Simulation summary

DFT-LDA predicts that a Zn atom occupying a Li lattice site (site 2 of 2) in Li2LaYTe4 (space group P2/m, no. 10) (1-in-8 replacement) (remark: doubtful: it includes the strain energy of another functional's geometry) has an energy of substitution of 2.23 eV.
r²SCAN gives MgZr4Rh5 (space group P4/mmm, no. 123) a unit-cell edge length a of 3.259 Å, a c-axis length of 16.18 Å, a calculated density of 8.730 g/cm3, an avg. NN distance rNN of 2.798 Å and a minimum interatomic distance of 2.752 Å.
GGA-PBEsol gives the (10-10) surface of Y3PtGa3Sn2 (space group P-62m) (12.5 Å film) (remark: doubtful) a density of states within about 0.2 eV of the Fermi energy of 0.382 states/eV per atom.
HISS predicts that a Hf atom occupying an Y lattice site in Mg2YAg (space group Cmcm, no. 63) (1-in-8 replacement) has a density of states within about 0.4 eV of the Fermi energy of 0.488 states/eV per atom.
r²SCAN predicts that C54 titanium digermanide(010) (space group Fddd, no. 70) (8.5 Å thin film) has a density of states within about 0.2 eV of the Fermi energy of 0.483 states/eV per atom.
r²SCAN predicts that In5SnSe6 (space group Cm, no. 8) (long dopant–dopant distance) has a unit-cell edge length a of 10.97 Å, a lattice parameter b of 8.301 Å, a c-axis length of 15.12 Å and a minimum Sn–Sn separation of 4.938 Å.
HSE predicts that Hf substituting for Sr (7-fold site) in SrCu (space group Pnma) (1 in 16) has an energy of substitution of 1.71 eV.
BEEF-vdW predicts that Nb2Ir2In(100) (space group P4/mbm, no. 127) (3.8 Å thin film) has a density of states within about 0.2 eV of the Fermi energy of 1.015 states/eV per atom.
HSE06+D3(BJ) predicts that a Sr atom occupying a Rb lattice site in RbNbOBr4 (space group C2, no. 5) (1-in-4 replacement) has a theoretical maximum gap around the Fermi energy of 1.955 eV, a theoretical energy gap between occupied and unoccupied states of 0.034 eV, a total magnetization of the cell of 1 μ_B and a largest atomic spin magnetic moment of 0.226 μ_B.
AM05 gives Li4WO5 (space group P-1) a theoretical maximum gap around the Fermi energy of 3.470 eV and a theoretical energy gap between occupied and unoccupied states of 3.470 eV. In the lab, it shows a band gap of 4.12 eV (powder, UV-Vis diffuse reflectance).
GGA-PBEsol predicts that MnCu2Zn6 (space group C2/m, no. 12) (remark: not the ground state) has a density of states within about 0.2 eV of the Fermi energy of 0.427 states/eV per atom, a DOS spin polarization near EF of -34.30 % and a largest atomic spin magnetic moment of 3.149 μ_B.
HSE predicts that Y2AgGa9 (space group P4/mmm, no. 123) has a density of states within about 0.4 eV of the Fermi energy of 0.247 states/eV per atom.
HSE03+SOC predicts that Ti3WAl2C2 (space group P3m1, no. 156) has a density of states within about 0.4 eV of the Fermi energy of 0.308 states/eV per atom.
SCAN gives a neutral Si vacancy (site 8 of 10) in GeSi13C2 (space group Cm) (32-atom cell) a density of states within about 0.4 eV of the Fermi energy of 0.145 states/eV per atom.
HSEsol predicts that a neutral Ag vacancy (5-fold site) in Sr2Ag3AlSn4 (space group P-4m2) (30-atom cell) has a density of states within about 0.4 eV of the Fermi energy of 0.264 states/eV per atom.
r²SCAN gives SrRh2Bi2 (space group P21/m, no. 11) a volume of 24.3 A^3/atom.